Sr6SnSiO2 (P4/mmm) | LAK (remark: doubtful: it includes the strain energy of another functional's geometry) | formation energy: -1.53 eV/atom
rhombohedral Ta7Pt6 (R-3m) | AM05 | volume: 16.4 Å³/atom
Rb2MgHgF6 (Fm-3m) | DFT-LDA | electron effective mass: 0.54 m_e
IrCo5 (P-62m) | r²SCAN+rVV10 | magnetic moment: 1.61 μB/atom
CuNiAl12 (R-3), -1.5% uniaxial strain along [11-20] | DFT (r2SCAN) | volume: 14.9 Å³/atom
La2PdGa3 (Fmmm) | DFT (PBEsol) | formation energy: -0.75 eV/atom
alpha-B2O3 (P3_121), uniaxial ε_[0001] = +3%, ε_⊥ = 0 | DFT (r2SCAN) (remark: doubtful) | hole mass (harmonic mean over directions): 3.627 m_e
CrCo2 (Cmcm), +2% biaxial strain in the (001) plane | DFT (PBEsol) | computed band gap: 0.00 eV
tetragonal RuRh3Al4 (P4/mmm) | DFT (r2SCAN) | density of states within about 0.2 eV of the Fermi level: 0.174 states/eV per atom
tetragonal Sc2Cu2Ga (P4/mbm), ε_[110] = +2.4%, uniaxial | PET-OMat-S (machine-learned potential) | volume: 17.2 Å³/atom
tetragonal Rb2Sc2As2S (I4/mmm) | OFR2 | density of states within about 0.2 eV of the Fermi level: 0.272 states/eV per atom
monoclinic Cu2CdSiS2Se2 (C2), shear strain of +1.5% between the [100] and [010] directions | PBEsol+D3(BJ) | electron effective mass: 0.11 m_e
monoclinic Ti4CoAl3 (Cm) | DFT (r2SCAN) | volume: 15.3 Å³/atom
Al4BP5 (I-4m2), on the lattice of Ga4BP5 | DFT (PBEsol) | shear modulus (Hill average): 51.78 GPa | Young's modulus (Hill average): 133.2 GPa | elastic constant C11: 176.7 GPa | elastic constant C12: 46.43 GPa | elastic constant C13: 80.14 GPa
cubic ordered BaTe0.75S0.25 (Pm-3m) | DFT (PBEsol) | volume: 39.7 Å³/atom
hexagonal Y3Co2In4 (P-6) | DFT (PBEsol) | volume: 20.8 Å³/atom
monoclinic Co2Pd5Ni5 (C2/m) | SevenNet-0 (machine-learned potential) | bulk modulus: 189 GPa
monoclinic CdPb2SnS4 (C2/m) | DFT (r2SCAN) | volume: 24.5 Å³/atom
monoclinic CaBiTe2Br (C2/m) | MACE-MPA-0 (machine-learned potential) | shear modulus (Hill average): 8.14 GPa | Young's modulus (Hill average): 21.02 GPa | Poisson's ratio (Hill average): 0.291 | longitudinal speed of sound in a polycrystal: 2.343 km/s | transverse speed of sound in a polycrystal: 1.272 km/s | elastic Debye temperature: 125.1 K
calcium ferrite-type CaAl2O4 (Pnma), pressurized to 4 GPa | CHGNet 0.3.0 (machine-learned potential) | volume: 9.5 Å³/atom [experiment: CaAl2O4 (P21/c) at ambient pressure: volume 12.73 Å³/atom (diffraction)]
Nb2SiC (P63/mmc), +2% biaxial strain in the (0001) plane, other dimensions held | PET-OMAD-S (machine-learned potential) | energy relative to the unstrained cell: 13.82 meV/atom | mean in-plane stress, positive in tension: 7.787 GPa
rhombohedral Ir3Ni (R-3m) | TM | magnetic moment: 0.09 μB/atom
monoclinic SrMg3SiN4 (Cm) | DFT (PBEsol) | static dielectric constant: 15.1
orthorhombic Pd3Sb2 (Ibam) | MACE-MPA-0 (machine-learned potential) | formation energy: -0.44 eV/atom
triclinic C6H12S2 (P-1) | RS-DDH+SOC | computed band gap: 5.02 eV
monoclinic ScPb2TaO6 (P2_1/c) | DFT-LDA | electron effective mass: 0.33 m_e
Sr3MnFeO7 (Cmmm) | HSE12s | computed band gap: 0.00 eV
C3H12AlN (R3m), at 2 GPa | HSE06+D3 | volume: 8.2 Å³/atom
tetragonal Cu2MoSe4 (I-42m), shear strain of +3.6% between the [100] and [001] directions | r²SCAN+rVV10 | computed band gap: 0.99 eV
cubic Ca2Ta2O7 (Fd-3m) | DFT-LDA | computed band gap: 2.39 eV
ZrSiO4 (Cmmm) | DFT (r2SCAN) | density: 4.929 g/cm³ | mean distance to the nearest neighbour: 1.848 Å | lattice constant a: 6.354 Å | lattice constant b: 6.556 Å | lattice constant c: 2.965 Å | mean distance from the Zr site to its 6 nearest neighbours: 2.075 Å [experiment: ZrSiO4 (phase not stated): density 4.65 g/cm³]
monoclinic Si2H2Cl4 (P2_1/c), ε_[001] = +0.5%, uniaxial | hybrid DFT (HSE06) (remark: doubtful) | hole mass (harmonic mean over directions): 6.807 m_e